Calculations on the neutral point defect V_P in chalcopyrite ZnSnP2 (supercell size: 32 atoms) with DFT-HSE06 yield a calculated gap between filled and empty levels of 0.208 eV and a largest spin moment on one atom of 0.093 μB.

With PBE+D3, we obtain for the (10-10) surface of MgZn5O6 (P31m) (9.7 Å film) (remark: doubtful: it includes the strain energy of another functional's geometry) a surface energy of 1.3 J/m².

Calculations on a (11-20)-oriented CdHgSSe surface (R3m) (8.5 Å thick) with DFT (LDA) yield a calculated band gap of 1.2 eV.

Calculations on ZrTe2 (P-3m1) (under +1.5% of biaxial strain in the (0001) plane) with PBE+D3(BJ) yield a lattice constant a of 3.934 Å and a lattice constant c of 6.467 Å. When unstrained ZrTe2 (P-3m1) is measured, a = 3.945, c = 6.624 Å.

With DFT-PBE, we obtain for the point defect Sn_Ga (next to 4 Sb) in Ga3AsSb2 (P3m1) (1 out of 12) a lattice constant a of 4.334 Å, a lattice constant c of 10.62 Å, a mean distance from the doped site to its 4 nearest neighbours of 2.840 Å and a change in volume per atom of 3.002 %.

With PBE+D3(BJ), we obtain for the point defect Pb_In in InGaSSe (R3m) (1 out of 7) a substitution energy of 1.4 eV.

Calculations on Sn3PbSSe2Te (Pmmm) with DFT-HSE06 (remark: doubtful: it includes the strain energy of another functional's geometry) yield an energy of mixing from Pb4SSe2Te and Sn4SSe2Te in the Pmmm structure of 1.663 meV/atom.

With MS2, we obtain for vacancy-ordered double perovskite Rb2WCl6 (Fm-3m) a density of states within about 0.4 eV of the Fermi level of 0.842 states/eV per atom.

With DFT-r2SCAN, we obtain for the point defect Sn_In in hcp In (1 out of 36) a density of states within about 0.4 eV of the Fermi level of 0.436 states/eV per atom.

With r2SCAN+rVV10, we obtain for the neutral point defect Mo_Se (next to 1 Mo and 2 W) in W3MoS5Se3 (Pm) (supercell size: 24 atoms) a net spin moment of the cell of 2 μB and a largest spin moment on one atom of 1.927 μB.

Calculations on a (11-20)-oriented TaNbCN surface (R3m) (6.3 Å thick) with DFT-PBEsol yield a mean distance to the nearest neighbour of 2.086 Å, a distance between the film's outermost nuclei of 4.757 Å and a shortest distance between two atoms of 2.024 Å.

Calculations on a (110)-oriented RuFe2Pd surface (P4/mmm) (8.4 Å thick) with DFT-PBEsol (remark: not the ground state) yield a surface energy of 2.2 J/m².

Calculations on the neutral point defect V_O in rutile SnO2 (P42/mnm) (supercell size: 24 atoms) with DFT-HSE06 yield a calculated widest gap near the Fermi level of 1.943 eV and a calculated gap between filled and empty levels of 1.943 eV. In the lab, undoped SnO2 (P42/mnm) shows a band gap of 3.5 eV (approximate).

With PBE+D3(BJ), we obtain for a (110)-oriented zincblende SnGe surface (H-terminated 4.3 Å slab) a surface energy relative to the bulk and H2 molecules of 0.532 J/m².

With PET-OMAD-S (machine-learned potential), we obtain for Be3Mg (P-6m2) a shear modulus (Hill average) of 62.34 GPa, a Young's modulus (Hill average) of 146.3 GPa, an elastic constant C11 of 137.2 GPa, an elastic constant C12 of 44.98 GPa, an elastic constant C13 of 33.70 GPa and an elastic constant C33 of 175.7 GPa.

Calculations on a (100)-oriented HfNbO4 surface (Pmmn) (7.1 Å thick) with DFT-PBE yield an ionization potential of 3.2 eV.

With PBE+D3(BJ), we obtain for a nanosheet of 2H-TaS2 (P63/mmc) (3 ML) a mean distance to the nearest neighbour of 2.470 Å, a height between the outermost atoms of 15.20 Å and a mean spacing of the layers of 6.027 Å.

With DFT-PBEsol, we obtain for a (110)-oriented slab of CdTe (about 12 Å thick, with selenium in place of the outermost tellurium) an electron affinity of 4.5 eV.

Calculations on Ga2TeSe (P-3m1) with HSE06@PBE yield a calculated band gap of 1.0 eV. In experiments on GaTe0.5Se0.5 (alloy, monoclinic, C2/m), the band gap is 1.8 eV (nanostructure, photoluminescence).

With DFT-PBEsol, we obtain for a (001)-oriented orthorhombic TiNiSi surface (Pnma) (10.4 Å thick) a mean distance to the nearest neighbour of 2.373 Å, a distance between the film's outermost nuclei of 9.178 Å and a shortest distance between two atoms of 2.249 Å.

Calculations on a (101)-oriented Bi2O2Se surface (I4/mmm) (11.1 Å thick) with optB88-vdW yield a calculated band gap of 1.4 eV.

With DFT-PBEsol, we obtain for PdPtSbI (P3m1) a calculated band gap of 0.0 eV.

With DFT-PBEsol, we obtain for the point defect P_O in ferroelectric NaNO2 (1 out of 16) a net spin moment of the cell of 0.909 μB and a largest spin moment on one atom of 0.099 μB.

Calculations on a (10-10)-oriented α-quartz SiO2 surface (15.9 Å thick) with non-SCC DFTB (tight binding) yield a surface energy of 1.3 J/m². As measured, it has a surface energy of 1.03 J/m² (quartz, (10-10) face).